First-principles data

Crystal  Symmetry  Functional  Remark  Result  measured
GdNbO4  C2/c  HSE  without scattering by spins  lattice thermal conductivity κ$_{a}$ at 300 K (Boltzmann transport, HSE06 hybrid functional) 4.44 W m-1 K-1; lattice contribution to the thermal conductivity along b at 300 K (Boltzmann transport, HSE06 hybrid functional) 3.51 W m-1 K-1; BTE-predicted c-direction phonon thermal conductivity κ$_{ph}$ at 300 K in HSE06 4.60 W m-1 K-1; mean lattice contribution to the thermal conductivity at 300 K with all elements monoisotopic (Boltzmann equation, HSE06) 4.26 W m-1 K-1; BTE-calculated κ$_{latt}$ in the direction of easiest heat flow at 300 K (DFT-HSE06) 4.78 W m-1 K-1  -
N$_{2}$O$_{3}$Zr$_{3}$  Cmcm  HSE  -  lattice thermal conductivity κ$_{a}$ at 300 K (Boltzmann transport, HSE06 hybrid functional) 16.32 W m-1 K-1; lattice contribution to the thermal conductivity along b at 300 K (Boltzmann transport, HSE06 hybrid functional) 12.77 W m-1 K-1; BTE-predicted c-direction phonon thermal conductivity κ$_{ph}$ at 300 K in HSE06 17.90 W m-1 K-1; phonon mean free path at 50% cumulative lattice thermal conductivity at 300 K (BTE, HSE06) 92.7 nm; mean lattice contribution to the thermal conductivity at 300 K with all elements monoisotopic (Boltzmann equation, HSE06) 15.84 W m-1 K-1; HSE06-BTE ratio of four-phonon to total scattering for heat-conducting modes at T = 300 K 4.7 %  -
La$_{6}$O$_{12}$W  R$\bar{3}$  HSE  -  lattice thermal conductivity κ$_{a}$ at 300 K (Boltzmann transport, HSE06 hybrid functional) 2.82 W m-1 K-1; lattice contribution to the thermal conductivity along b at 300 K (Boltzmann transport, HSE06 hybrid functional) 2.82 W m-1 K-1; BTE-predicted c-direction phonon thermal conductivity κ$_{ph}$ at 300 K in HSE06 3.35 W m-1 K-1; phonon mean free path at 50% cumulative lattice thermal conductivity at 300 K (BTE, HSE06) 24.1 nm; mean lattice contribution to the thermal conductivity at 300 K with all elements monoisotopic (Boltzmann equation, HSE06) 3.00 W m-1 K-1; HSE06-BTE ratio of four-phonon to total scattering for heat-conducting modes at T = 300 K 6.8 %  -
Ag$_{2}$CdSnTe$_{4}$  I$\bar{4}$2m  HSE  -  lattice thermal conductivity κ$_{a}$ at 300 K (Boltzmann transport, HSE06 hybrid functional) 1.80 W m-1 K-1; lattice contribution to the thermal conductivity along b at 300 K (Boltzmann transport, HSE06 hybrid functional) 1.80 W m-1 K-1; BTE-predicted c-direction phonon thermal conductivity κ$_{ph}$ at 300 K in HSE06 1.46 W m-1 K-1; phonon mean free path at 50% cumulative lattice thermal conductivity at 300 K (BTE, HSE06) 94.4 nm; mean lattice contribution to the thermal conductivity at 300 K with all elements monoisotopic (Boltzmann equation, HSE06) 1.69 W m-1 K-1; HSE06-BTE ratio of four-phonon to total scattering for heat-conducting modes at T = 300 K 27.1 %  -
ZnNiSi2O6  C2/c  HSE  without scattering by spins  lattice thermal conductivity κ$_{a}$ at 300 K (Boltzmann transport, HSE06 hybrid functional) 4.15 W m-1 K-1; lattice contribution to the thermal conductivity along b at 300 K (Boltzmann transport, HSE06 hybrid functional) 4.32 W m-1 K-1; BTE-predicted c-direction phonon thermal conductivity κ$_{ph}$ at 300 K in HSE06 8.13 W m-1 K-1; mean lattice contribution to the thermal conductivity at 300 K with all elements monoisotopic (Boltzmann equation, HSE06) 5.83 W m-1 K-1; BTE-calculated κ$_{latt}$ in the direction of easiest heat flow at 300 K (DFT-HSE06) 8.88 W m-1 K-1  -
GeO$_{3}$Zn ilmenite  -  HSE  -  lattice thermal conductivity κ$_{a}$ at 300 K (Boltzmann transport, HSE06 hybrid functional) 10.21 W m-1 K-1; lattice contribution to the thermal conductivity along b at 300 K (Boltzmann transport, HSE06 hybrid functional) 10.21 W m-1 K-1; BTE-predicted c-direction phonon thermal conductivity κ$_{ph}$ at 300 K in HSE06 6.37 W m-1 K-1; phonon mean free path at 50% cumulative lattice thermal conductivity at 300 K (BTE, HSE06) 41.0 nm; mean lattice contribution to the thermal conductivity at 300 K with all elements monoisotopic (Boltzmann equation, HSE06) 9.07 W m-1 K-1; HSE06-BTE ratio of four-phonon to total scattering for heat-conducting modes at T = 300 K 10.1 %  -
ordered Ga$_{0.75}$Al$_{0.25}$P  I$\bar{4}$2m  HSE  -  lattice thermal conductivity κ$_{a}$ at 300 K (Boltzmann transport, HSE06 hybrid functional) 57.99 W m-1 K-1; lattice contribution to the thermal conductivity along b at 300 K (Boltzmann transport, HSE06 hybrid functional) 57.99 W m-1 K-1; BTE-predicted c-direction phonon thermal conductivity κ$_{ph}$ at 300 K in HSE06 58.77 W m-1 K-1; phonon mean free path at 50% cumulative lattice thermal conductivity at 300 K (BTE, HSE06) 826.9 nm; mean lattice contribution to the thermal conductivity at 300 K with all elements monoisotopic (Boltzmann equation, HSE06) 59.93 W m-1 K-1; HSE06-BTE ratio of four-phonon to total scattering for heat-conducting modes at T = 300 K 8.0 %  -
chalcopyrite CuGaS$_{2}$  -  HSE  -  lattice thermal conductivity κ$_{a}$ at 300 K (Boltzmann transport, HSE06 hybrid functional) 8.99 W m-1 K-1; lattice contribution to the thermal conductivity along b at 300 K (Boltzmann transport, HSE06 hybrid functional) 8.99 W m-1 K-1; BTE-predicted c-direction phonon thermal conductivity κ$_{ph}$ at 300 K in HSE06 10.18 W m-1 K-1; phonon mean free path at 50% cumulative lattice thermal conductivity at 300 K (BTE, HSE06) 189.5 nm; mean lattice contribution to the thermal conductivity at 300 K with all elements monoisotopic (Boltzmann equation, HSE06) 9.44 W m-1 K-1; HSE06-BTE ratio of four-phonon to total scattering for heat-conducting modes at T = 300 K 14.0 %  thermal conductivity 9.3 W/(m K) (295 K)
Cu$_{2}$O  Pn$\bar{3}$m  HSE  -  lattice thermal conductivity κ$_{a}$ at 300 K (Boltzmann transport, HSE06 hybrid functional) 8.02 W m-1 K-1; lattice contribution to the thermal conductivity along b at 300 K (Boltzmann transport, HSE06 hybrid functional) 8.02 W m-1 K-1; BTE-predicted c-direction phonon thermal conductivity κ$_{ph}$ at 300 K in HSE06 8.02 W m-1 K-1; phonon mean free path at 50% cumulative lattice thermal conductivity at 300 K (BTE, HSE06) 13.0 nm; mean lattice contribution to the thermal conductivity at 300 K with all elements monoisotopic (Boltzmann equation, HSE06) 8.16 W m-1 K-1; HSE06-BTE ratio of four-phonon to total scattering for heat-conducting modes at T = 300 K 22.9 %  thermal conductivity 5 W/(m K) (300 K), thermal conductivity 5.58 W/(m K) (cuprite, 299 K)
AgAlCd$_{2}$S$_{4}$  I$\bar{4}$2m  HSE  -  lattice thermal conductivity κ$_{a}$ at 300 K (Boltzmann transport, HSE06 hybrid functional) 2.95 W m-1 K-1; lattice contribution to the thermal conductivity along b at 300 K (Boltzmann transport, HSE06 hybrid functional) 2.95 W m-1 K-1; BTE-predicted c-direction phonon thermal conductivity κ$_{ph}$ at 300 K in HSE06 2.79 W m-1 K-1; phonon mean free path at 50% cumulative lattice thermal conductivity at 300 K (BTE, HSE06) 117.1 nm; mean lattice contribution to the thermal conductivity at 300 K with all elements monoisotopic (Boltzmann equation, HSE06) 2.91 W m-1 K-1; HSE06-BTE ratio of four-phonon to total scattering for heat-conducting modes at T = 300 K 24.2 %  -
KLaTe2  R-3m  HSE  -  lattice thermal conductivity κ$_{a}$ at 300 K (Boltzmann transport, HSE06 hybrid functional) 2.85 W m-1 K-1; lattice contribution to the thermal conductivity along b at 300 K (Boltzmann transport, HSE06 hybrid functional) 2.85 W m-1 K-1; BTE-predicted c-direction phonon thermal conductivity κ$_{ph}$ at 300 K in HSE06 1.21 W m-1 K-1; phonon mean free path at 50% cumulative lattice thermal conductivity at 300 K (BTE, HSE06) 18.3 nm; mean lattice contribution to the thermal conductivity at 300 K with all elements monoisotopic (Boltzmann equation, HSE06) 2.33 W m-1 K-1; HSE06-BTE ratio of four-phonon to total scattering for heat-conducting modes at T = 300 K 15.4 %  -
FeGaMnO$_{4}$  Imma  HSE  without scattering by spins  lattice thermal conductivity κ$_{a}$ at 300 K (Boltzmann transport, HSE06 hybrid functional) 14.37 W m-1 K-1; lattice contribution to the thermal conductivity along b at 300 K (Boltzmann transport, HSE06 hybrid functional) 14.69 W m-1 K-1; BTE-predicted c-direction phonon thermal conductivity κ$_{ph}$ at 300 K in HSE06 15.09 W m-1 K-1; mean lattice contribution to the thermal conductivity at 300 K with all elements monoisotopic (Boltzmann equation, HSE06) 14.76 W m-1 K-1; BTE-calculated κ$_{latt}$ in the direction of easiest heat flow at 300 K (DFT-HSE06) 15.09 W m-1 K-1  -
ordered SrSe$_{0.25}$S$_{0.75}$  C2/m  HSE  -  lattice thermal conductivity κ$_{a}$ at 300 K (Boltzmann transport, HSE06 hybrid functional) 5.84 W m-1 K-1; lattice contribution to the thermal conductivity along b at 300 K (Boltzmann transport, HSE06 hybrid functional) 6.35 W m-1 K-1; BTE-predicted c-direction phonon thermal conductivity κ$_{ph}$ at 300 K in HSE06 5.14 W m-1 K-1; phonon mean free path at 50% cumulative lattice thermal conductivity at 300 K (BTE, HSE06) 42.1 nm; mean lattice contribution to the thermal conductivity at 300 K with all elements monoisotopic (Boltzmann equation, HSE06) 5.83 W m-1 K-1; HSE06-BTE ratio of four-phonon to total scattering for heat-conducting modes at T = 300 K 7.4 %  -
Sc7In3N2  Cmmm  HSE  without scattering by electrons; metallic, and in good metals electrons carry most of the heat; the lattice part leaves out scattering by electrons, so may be too high  lattice thermal conductivity κ$_{a}$ at 300 K (Boltzmann transport, HSE06 hybrid functional) 8.96 W m-1 K-1; lattice contribution to the thermal conductivity along b at 300 K (Boltzmann transport, HSE06 hybrid functional) 4.46 W m-1 K-1; BTE-predicted c-direction phonon thermal conductivity κ$_{ph}$ at 300 K in HSE06 9.38 W m-1 K-1; mean lattice contribution to the thermal conductivity at 300 K with all elements monoisotopic (Boltzmann equation, HSE06) 7.62 W m-1 K-1; BTE-calculated κ$_{latt}$ in the direction of easiest heat flow at 300 K (DFT-HSE06) 9.38 W m-1 K-1  -
Mg3ZnTe4  P-43m  HSE  -  lattice thermal conductivity κ$_{a}$ at 300 K (Boltzmann transport, HSE06 hybrid functional) 11.39 W m-1 K-1; lattice contribution to the thermal conductivity along b at 300 K (Boltzmann transport, HSE06 hybrid functional) 11.39 W m-1 K-1; BTE-predicted c-direction phonon thermal conductivity κ$_{ph}$ at 300 K in HSE06 11.39 W m-1 K-1; phonon mean free path at 50% cumulative lattice thermal conductivity at 300 K (BTE, HSE06) 197.4 nm; mean lattice contribution to the thermal conductivity at 300 K with all elements monoisotopic (Boltzmann equation, HSE06) 11.83 W m-1 K-1; HSE06-BTE ratio of four-phonon to total scattering for heat-conducting modes at T = 300 K 16.8 %  -
Li$_{2}$Se$_{3}$Sn  Cc  HSE  -  lattice thermal conductivity κ$_{a}$ at 300 K (Boltzmann transport, HSE06 hybrid functional) 2.92 W m-1 K-1; lattice contribution to the thermal conductivity along b at 300 K (Boltzmann transport, HSE06 hybrid functional) 2.63 W m-1 K-1; BTE-predicted c-direction phonon thermal conductivity κ$_{ph}$ at 300 K in HSE06 4.06 W m-1 K-1; phonon mean free path at 50% cumulative lattice thermal conductivity at 300 K (BTE, HSE06) 62.8 nm; mean lattice contribution to the thermal conductivity at 300 K with all elements monoisotopic (Boltzmann equation, HSE06) 3.14 W m-1 K-1; HSE06-BTE ratio of four-phonon to total scattering for heat-conducting modes at T = 300 K 14.3 %  -
AlPSi  R3m  HSE  -  lattice thermal conductivity κ$_{a}$ at 300 K (Boltzmann transport, HSE06 hybrid functional) 89.19 W m-1 K-1; lattice contribution to the thermal conductivity along b at 300 K (Boltzmann transport, HSE06 hybrid functional) 89.19 W m-1 K-1; BTE-predicted c-direction phonon thermal conductivity κ$_{ph}$ at 300 K in HSE06 68.71 W m-1 K-1; phonon mean free path at 50% cumulative lattice thermal conductivity at 300 K (BTE, HSE06) 247.5 nm; mean lattice contribution to the thermal conductivity at 300 K with all elements monoisotopic (Boltzmann equation, HSE06) 83.57 W m-1 K-1; HSE06-BTE ratio of four-phonon to total scattering for heat-conducting modes at T = 300 K 7.3 %  -
zinc-blende Ge$_{0.5}$Si$_{0.5}$  F$\bar{4}$3m  HSE  -  lattice thermal conductivity κ$_{a}$ at 300 K (Boltzmann transport, HSE06 hybrid functional) 136.17 W m-1 K-1; lattice contribution to the thermal conductivity along b at 300 K (Boltzmann transport, HSE06 hybrid functional) 136.17 W m-1 K-1; BTE-predicted c-direction phonon thermal conductivity κ$_{ph}$ at 300 K in HSE06 136.17 W m-1 K-1; phonon mean free path at 50% cumulative lattice thermal conductivity at 300 K (BTE, HSE06) 896.0 nm; mean lattice contribution to the thermal conductivity at 300 K with all elements monoisotopic (Boltzmann equation, HSE06) 204.05 W m-1 K-1; HSE06-BTE ratio of four-phonon to total scattering for heat-conducting modes at T = 300 K 11.0 %  -
Fe$_{3}$O$_{8}$Sr$_{2}$  P$\bar{1}$  HSE  without scattering by spins  lattice thermal conductivity κ$_{a}$ at 300 K (Boltzmann transport, HSE06 hybrid functional) 3.59 W m-1 K-1; lattice contribution to the thermal conductivity along b at 300 K (Boltzmann transport, HSE06 hybrid functional) 3.31 W m-1 K-1; BTE-predicted c-direction phonon thermal conductivity κ$_{ph}$ at 300 K in HSE06 2.18 W m-1 K-1; mean lattice contribution to the thermal conductivity at 300 K with all elements monoisotopic (Boltzmann equation, HSE06) 3.22 W m-1 K-1; BTE-calculated κ$_{latt}$ in the direction of easiest heat flow at 300 K (DFT-HSE06) 4.67 W m-1 K-1  -
CdHg$_{2}$Te$_{3}$  Cc  HSE  k-mesh untested  lattice thermal conductivity κ$_{a}$ at 300 K (Boltzmann transport, HSE06 hybrid functional) 1.22 W m-1 K-1; lattice contribution to the thermal conductivity along b at 300 K (Boltzmann transport, HSE06 hybrid functional) 1.04 W m-1 K-1; BTE-predicted c-direction phonon thermal conductivity κ$_{ph}$ at 300 K in HSE06 1.20 W m-1 K-1; mean lattice contribution to the thermal conductivity at 300 K with all elements monoisotopic (Boltzmann equation, HSE06) 1.16 W m-1 K-1; BTE-calculated κ$_{latt}$ in the direction of easiest heat flow at 300 K (DFT-HSE06) 1.22 W m-1 K-1  -
pyrochlore Ca$_{2}$O$_{7}$Ta$_{2}$  -  HSE  -  lattice thermal conductivity κ$_{a}$ at 300 K (Boltzmann transport, HSE06 hybrid functional) 3.02 W m-1 K-1; lattice contribution to the thermal conductivity along b at 300 K (Boltzmann transport, HSE06 hybrid functional) 3.02 W m-1 K-1; BTE-predicted c-direction phonon thermal conductivity κ$_{ph}$ at 300 K in HSE06 3.02 W m-1 K-1; phonon mean free path at 50% cumulative lattice thermal conductivity at 300 K (BTE, HSE06) 10.7 nm; mean lattice contribution to the thermal conductivity at 300 K with all elements monoisotopic (Boltzmann equation, HSE06) 3.04 W m-1 K-1; HSE06-BTE ratio of four-phonon to total scattering for heat-conducting modes at T = 300 K 20.1 %  -
ErYAl2O6  Pmc21  HSE  -  lattice thermal conductivity κ$_{a}$ at 300 K (Boltzmann transport, HSE06 hybrid functional) 9.05 W m-1 K-1; lattice contribution to the thermal conductivity along b at 300 K (Boltzmann transport, HSE06 hybrid functional) 9.37 W m-1 K-1; BTE-predicted c-direction phonon thermal conductivity κ$_{ph}$ at 300 K in HSE06 8.14 W m-1 K-1; phonon mean free path at 50% cumulative lattice thermal conductivity at 300 K (BTE, HSE06) 84.9 nm; mean lattice contribution to the thermal conductivity at 300 K with all elements monoisotopic (Boltzmann equation, HSE06) 8.91 W m-1 K-1; HSE06-BTE ratio of four-phonon to total scattering for heat-conducting modes at T = 300 K 4.1 %  -
BaTe$_{3}$  P$\bar{4}$2$_{1}$m  HSE  -  lattice thermal conductivity κ$_{a}$ at 300 K (Boltzmann transport, HSE06 hybrid functional) 0.59 W m-1 K-1; lattice contribution to the thermal conductivity along b at 300 K (Boltzmann transport, HSE06 hybrid functional) 0.59 W m-1 K-1; BTE-predicted c-direction phonon thermal conductivity κ$_{ph}$ at 300 K in HSE06 0.66 W m-1 K-1; phonon mean free path at 50% cumulative lattice thermal conductivity at 300 K (BTE, HSE06) 7.3 nm; mean lattice contribution to the thermal conductivity at 300 K with all elements monoisotopic (Boltzmann equation, HSE06) 0.62 W m-1 K-1; HSE06-BTE ratio of four-phonon to total scattering for heat-conducting modes at T = 300 K 9.9 %  -
orthorhombic CrVO4  Cmcm  HSE  without scattering by spins  lattice thermal conductivity κ$_{a}$ at 300 K (Boltzmann transport, HSE06 hybrid functional) 29.94 W m-1 K-1; lattice contribution to the thermal conductivity along b at 300 K (Boltzmann transport, HSE06 hybrid functional) 26.71 W m-1 K-1; BTE-predicted c-direction phonon thermal conductivity κ$_{ph}$ at 300 K in HSE06 28.36 W m-1 K-1; mean lattice contribution to the thermal conductivity at 300 K with all elements monoisotopic (Boltzmann equation, HSE06) 28.49 W m-1 K-1; BTE-calculated κ$_{latt}$ in the direction of easiest heat flow at 300 K (DFT-HSE06) 29.94 W m-1 K-1  -